Simulation summary

Task: estimate the r2SCAN result for GdAgSn2 (P4/mmm).
Answer: formation energy from the elements -0.43 eV atom⁻¹

Q: What does r2SCAN give for Na6Cd2S5 (Imm2)?
A: The formation energy from the elements is -1.12 eV atom⁻¹.

Experimentally, Ca5Si3 (I4/mcm) has a formation enthalpy of -442 kJ/mol (give or take 0.036, at 298 K, from vapour pressures by Knudsen effusion).
Q: What does r2SCAN give for Ca5Si3 (I4/mcm)?
A: The formation energy from the elements is -0.56 eV atom⁻¹.

Experiment gives MnSeO3 (amorphous) a formation enthalpy of -165.9 kcal/mol, or -1.439 eV/atom (298 K, solution calorimetry).
Task: estimate the r2SCAN result for manganese selenite (MnSeO3) (Pnma).
Answer: formation energy from the elements -1.33 eV atom⁻¹

Q: What does r2SCAN give for VMnB (Cmcm)?
A: The formation energy from the elements is -0.53 eV atom⁻¹.

Task: estimate the PBE result for Ag2Ba2Te2S (R-3m).
Answer: formation energy from the elements -1.15 eV atom⁻¹

Task: estimate the r2SCAN result for Li3BeH5 (P-43m).
Answer: formation energy from the elements -0.31 eV atom⁻¹

Q: What does r2SCAN give for VFeB2 (Pmma)?
A: The formation energy from the elements is -0.56 eV atom⁻¹.

Q: What does r2SCAN give for Sr2Au2ZnAs (Pmma)?
A: The formation energy from the elements is -0.82 eV atom⁻¹.

Task: estimate the r2SCAN+rVV10 result for TlTe2 (Pmmm).
Answer: formation energy from the elements -0.15 eV atom⁻¹

Q: What does r2SCAN give for Zr4C3O (Pm-3m)?
A: The formation energy from the elements is -1.49 eV atom⁻¹.

Q: What does r2SCAN give for Fe5RhN4 (P-4m2)?
A: The formation energy from the elements is -0.05 eV atom⁻¹.

Task: estimate the r2SCAN result for LiHgInPb (Pmm2).
Answer: formation energy from the elements -0.14 eV atom⁻¹

Task: estimate the r2SCAN+rVV10 result for Rb2CuBr6 (C2/c).
Answer: formation energy from the elements -0.99 eV atom⁻¹

Q: What does PBE give for Rb2CaMgF6 (Fm-3m)?
A: The formation energy from the elements is -3.35 eV atom⁻¹.

Q: What does r2SCAN give for Cs2Al4O7 (C2)?
A: The formation energy from the elements is -2.92 eV atom⁻¹.

Task: estimate the r2SCAN+rVV10 result for K3LuI6 (C2).
Answer: formation energy from the elements -1.60 eV atom⁻¹

Task: estimate the r2SCAN result for Nb3C (R-3c) (nonmagnetic calculation).
Answer: formation energy from the elements -0.28 eV atom⁻¹

Measurements on FeB (orthorhombic, Pnma) find a formation enthalpy of -72.8 kJ/mol (298 K).
Q: What does PBE give for FeB (Cmcm)?
A: The formation energy from the elements is -0.38 eV atom⁻¹.

Task: estimate the HSE06 result for K2CuAs (Cmcm).
Answer: formation energy from the elements -0.43 eV atom⁻¹

Task: estimate the r2SCAN result for La3NiBi4Te2 (P4/nmm).
Answer: formation energy from the elements -1.10 eV atom⁻¹

Task: estimate the PBE+U result for CsVI3 (P63/mmc).
Answer: formation energy from the elements -1.05 eV atom⁻¹

Task: estimate the r2SCAN result for Cu3ScS3 (C2/m).
Answer: formation energy from the elements -0.91 eV atom⁻¹

Q: What does PBE give for Cs2KCuF6 (Fm-3m)?
A: The formation energy from the elements is -2.31 eV atom⁻¹.